ordered Sr0.5Ca0.5Zn2 (Imm2, No. 44); DFT (r2SCAN); formation energy: -0.3 eV/atom
Tl3WO3F3 (Pc, No. 7); r2SCAN+rVV10; formation energy: -2.1 eV/atom
ordered Cd0.5Zn0.5Cl2 (P2/m, No. 10); r2SCAN+rVV10; density: 3.60 g/cm³; energy above competing phases: 16 meV/atom; cohesive energy: 2.79 eV/atom
GdPdCd (P-62m, No. 189); DFT (PBE); largest atomic moment: 6.99 μB; magnetisation: 0.00 T; size of the spin polarisation at Fermi level: 0.0 %; lead of parallel spins over the best other order: -6 meV per magnetic atom; vs measured: saturation moment per atom 2.433 μB (4.2 K, magnetization at 5 T)